Simulation summary

Compound; Symmetry; System; Method; Mean atomic volume [A^3/atom]; measured
Cs2MgH4; I4/mmm; -1.6% uniaxial strain along [100]; DFT-PBEsol; 19; unstrained Cs2MgH4 (Pnma): volume 23.59 Å³/atom (diffraction)
GaNiCoHf; Imm2; -; PET-OMat-S (machine-learned potential); 14; -
wurtzite beryllium telluride; -; at 2 GPa; DFT-HSE06; 22; -
ZnMg3O4; C2/m; -; rigid-ion Morse (force field); 9; -
Al2MgSe4 spinel; -; -; DFT-HSE06; 22; -
Ba4GeP; P4/mmm; -; mBEEF; 40; -
TiCrSi3C5; P3m1; +1% biaxial strain in the (0001) plane; r2SCAN+rVV10; 11; -
In5Ba; P6/mmm; -; DFT-HSE06; 30; -
HgW8; I4/mmm; +3.6% uniaxial strain along [001]; r2SCAN+SOC; 17; -
Ga3Al3Ni4Mo2; I4/mmm; -; BEEF-vdW; 13; -
BAl4SbAs4; Imm2; at 6 GPa; PET-OMAD-S (machine-learned potential); 20; -
PbHgS2; P-4m2; at 1 GPa; rVV10; 31; -
Cu2Ti3; I4/mmm; at 8 GPa; HSE03; 14; -
In2Al3P5; I-4m2; -; GFN1-xTB (tight binding); 23; -
K3Br2ClF6; C2/m; -; DFT-r2SCAN; 24; -
cadmium carbodiimide; I-42d; -; PET-OMat-S (machine-learned potential); 17; CdCN2 (R-3m): volume 13.10 Å³/atom (diffraction)
Ga6InAs5Sb2; Imm2; +1% biaxial strain in the (001) plane; DFT-r2SCAN; 25; -
NiN; F-43m; -; BEEF-vdW; 10; -
TlAgSe2; R-3m; -; mBEEF; 23; TlAgSe2 (P-31m): volume 28.01 Å³/atom (diffraction)
β-InSe; P63/mmc; +0.5% uniaxial strain along [11-20]; PET-OMAD-S+D3(BJ) (machine-learned potential); 28; -
Sn2NiSrGe; I4mm; -; MACE-MPA-0 (machine-learned potential); 23; -
Pb2SrS3; P-3m1; -; DFT-PBEsol; 26; -
MgPb2SnSe4; C2/m; at 1 GPa; DFT-HSE06; 26; -
ReRh2Al3; P4/mmm; -; DFT-r2SCAN; 13; -
Zn3HgS4; Amm2; -; DFT-HSE06; 21; -
SnAl2Se; I-42d; -; TM; 26; -
gamma-GeSi2N4; -; at 5 GPa; GFN1-xTB (tight binding); 9; -
Pd2B; Pnnm; -3.6% biaxial strain in the (100) plane; PET-MAD-S 1.6 (machine-learned potential); 12; unstrained Pd2B (Pnnm): volume 12.47 Å³/atom (diffraction)
YZrLi2; Fm-3m; -; rev-vdW-DF2; 22; -
Ag4Cu2Ga; I4/mmm; -; DFT-r2SCAN; 16; -
B5N3As2; Amm2; -; DFT-PBEsol; 11; -
hexagonal perovskite barium nickel trioxide; -; -3% uniaxial strain along [0001]; r2SCAN+rVV10; 13; unstrained BaNiO3 (P63/mmc): volume 13.20 Å³/atom (diffraction)